Compound & Space group & System & expt. & Functional & Remark & Result \\
\hline
Co$_{2}$Fe$_{3}$ & No. 12 & -1.2% biaxial strain in the (001) plane & - & DFT-r2SCAN & - & DOS near E$_{F}$ (about ±0.2 eV) 0.447 states/eV per atom; electron spin polarization in an energy window around E$_{F}$ -38.80 %; maximum site-projected spin moment 2.838 μ_B; elastic strain energy 4.532 meV/atom; average in-plane normal stress (+ tensile, − compressive) -5.245 GPa \\
Ti$_{3}$Ir$_{2}$Pt & No. 123 & -2.4% biaxial strain in the (001) plane & - & mBEEF & - & DOS near E$_{F}$ (about ±0.2 eV) 0.888 states/eV per atom; elastic strain energy 25.20 meV/atom; average in-plane normal stress (+ tensile, − compressive) -10.20 GPa \\
Lu$_{2}$Si$_{2}$O$_{7}$ & No. 227 & - & Lu2Si2O7 (C2/m): optical gap 7.15 eV (10 K, exciton peak in synchrotron VUV luminescence excitation) & DFT-r2SCAN & - & theoretical direct band gap 5.886 eV \\
TaTiCN & No. 187 & on the lattice of TaWCN & - & TPSS & - & DOS near E$_{F}$ (about ±0.2 eV) 0.810 states/eV per atom \\
PbHfO$_{3}$ & No. 46 & - & PbHfO3 (perovskite): static permittivity 100 & DFT-PBEsol & - & static relative permittivity 29 \\
SrMoO$_{4}$ & No. 15 & - & SrMoO4 (I41/a): refractive index 1.91 (at 589 nm) & DFT-r2SCAN & - & lowest Γ-point phonon frequency excluding acoustic modes (imaginary reported as negative) 72.06 cm⁻¹; ε$_{∞}$ (isotropic average) 3.543; mean long-wavelength refractive index 1.882 \\
CaInGaTe$_{2}$S$_{2}$ & No. 1 & - & - & DFT-r2SCAN & - & lowest Γ-point phonon frequency excluding acoustic modes (imaginary reported as negative) 60.31 cm⁻¹; ε$_{∞}$ (isotropic average) 6.098; mean long-wavelength refractive index 2.469 \\
rhombohedral KZn2BS3Cl2 & R32 & - & - & DFT-r2SCAN & - & theoretical E$_{gap}$ 3.5 eV \\
Ca$_{3}$S$_{2}$Te & No. 164 & -1.5% biaxial strain in the (0001) plane & - & DFT-r2SCAN & - & lowest Γ-point phonon frequency excluding acoustic modes (imaginary reported as negative) 97.95 cm⁻¹; Tr(κ$_{L}$)/3 at 300 K 7.130 W m-1 K-1; κ$_{L}$ (⊥ c, 300 K) 7.664 W m-1 K-1; lattice thermal conductivity in the c direction at 300 K 6.061 W m-1 K-1; orientation-averaged phonon thermal conductivity at 300 K for isotopically pure material 7.391 W m-1 K-1 \\
Nb3Ru & Pm-3n & - & - & DFT-PBEsol & - & theoretical E$_{gap}$ 0.0 eV \\
NbVCu2Ge4 & P4mm & - & - & PET-OMAD-S (machine-learned potential) & - & c$_{44}$ 83.76 GPa; ν$_{H}$ 0.277; longitudinal sound velocity v$_{l}$ (polycrystalline) 5.412 km/s; isotropic aggregate V$_{S}$ 3.004 km/s; Debye characteristic temperature from elastic data 410.5 K \\
Zn$_{2}$Ga$_{3}$AlO$_{8}$ & No. 166 & -1.5% biaxial strain in the (0001) plane & - & DFT-r2SCAN & - & static relative permittivity 10 \\
Ba2BiNbO6 & C2/m & -0.8% uniaxial strain along [001] & - & G0W0+BSE & - & real part of the complex refractive index at 589 nm with excitonic effects 2.573 \\
wurtzite InAs & - & - & - & DFT (LDA) & - & lowest Γ-point phonon frequency excluding acoustic modes (imaginary reported as negative) 37.88 cm⁻¹ \\
In$_{2}$Ga$_{5}$P$_{7}$ & No. 160 & - & - & MACE-MPA-0+D3(BJ) (machine-learned potential) & - & bulk modulus K 78 GPa \\
CsAgAu$_{2}$Se$_{2}$ & No. 12 & - & - & DFT (LDA) & - & hole effective mass (harmonic mean over directions) 0.345 m_0 \\
Ta$_{3}$NbPd$_{8}$ & No. 12 & - & - & revTPSS & - & DOS near E$_{F}$ (about ±0.4 eV) 0.606 states/eV per atom \\
Sr$_{4}$CaTe$_{5}$ & No. 139 & - & - & DFT-r2SCAN & doubtful & electron band mass 0.36 m_0 \\
CdMgSe$_{2}$ & No. 26 & - & - & PET-OMAD-S (machine-learned potential) & without LO-TO splitting & ω$_{max}$(Γ) 280 cm⁻¹ \\
Ca$_{5}$Ag & No. 123 & - & - & DFT-r2SCAN & - & DOS near E$_{F}$ (about ±0.4 eV) 0.960 states/eV per atom \\
PtIn$_{2}$ & No. 225 & +1.5% uniaxial strain along [110] & - & DFT-HSE06 & - & theoretical E$_{gap}$ 0.0 eV \\
ZnAg3 & Pm-3m & - & - & HSEsol & - & lowest Γ-point phonon frequency excluding acoustic modes (imaginary reported as negative) 105.9 cm⁻¹ \\
GaAl$_{4}$P$_{2}$As$_{3}$ & No. 119 & +1.5% uniaxial strain along [110], other dimensions held & - & DFT-HSE06 & - & theoretical direct band gap 2.210 eV \\
BaCu$_{2}$GaGe & No. 119 & - & - & PET-MAD-S 1.6 (machine-learned potential) & - & lowest Γ-point phonon frequency excluding acoustic modes (imaginary reported as negative) 59.53 cm⁻¹ \\